PET-OMat-S (machine-learned potential) predicts that GeSi6C (R3m, no. 160) has a volume of 18 Å³/atom.
DFT-LDA predicts that CdMg2O3 (P3m1, no. 156) has a volume of 13 Å³/atom.
vdW-DF-cx predicts that SrPb5Se6 (C2/m) has a volume of 29 Å³/atom.
hybrid DFT (HSE06) gives Rb2KRhF6 (Fm-3m) a volume of 18 Å³/atom. Experiment gives it a volume of 17.48 Å³/atom (diffraction).
HSE12 gives CaBi2SnO6 (R3, no. 146) (-0.5% uniaxial strain along [11-20]) a volume of 15 Å³/atom.
PET-OMat-S (machine-learned potential) gives ordered RbAuSe0.5Te0.25S0.25 (Imm2, no. 44) a volume of 36 Å³/atom.
DFT (PBEsol) predicts that In4NAs2P (P3m1, no. 156) has a volume of 24 Å³/atom.
DFT (r2SCAN) gives Zr6C5 (C2/m) a volume of 14 Å³/atom.